Cu2HgI4 (P-42m): theory against experiment

Lattice constant c
- calculated, PBEsol: 6.25 Å
- calculated, PBE: 6.453 Å
- calculated, r²SCAN: 6.327 Å
- measured: 6.135 Å (diffraction)

Volume
- calculated, LDA: 29.68 Å³/atom
- calculated, PBE: 35.04 Å³/atom
- calculated, PET-OMat-S+D3(BJ) (machine-learned potential): 31.97 Å³/atom
- calculated, r²SCAN: 33.6 Å³/atom
- calculated, PBEsol: 32.13 Å³/atom
- calculated, PET-OMat-S (machine-learned potential): 34.6 Å³/atom
- calculated, PET-OMAD-S (machine-learned potential): 32.22 Å³/atom
- calculated, r2SCAN+rVV10: 32.43 Å³/atom
- calculated, PBE+D3(BJ): 32.9 Å³/atom
- calculated, HSE06+D3: 31.36 Å³/atom
- calculated, GFN1-xTB (tight binding): 34.03 Å³/atom
- measured: 32.40 Å³/atom (diffraction)

Lattice constant a
- calculated, PBE: 6.165 Å
- calculated, r²SCAN: 6.099 Å
- calculated, PBEsol: 5.999 Å
- measured: 6.08 Å (diffraction)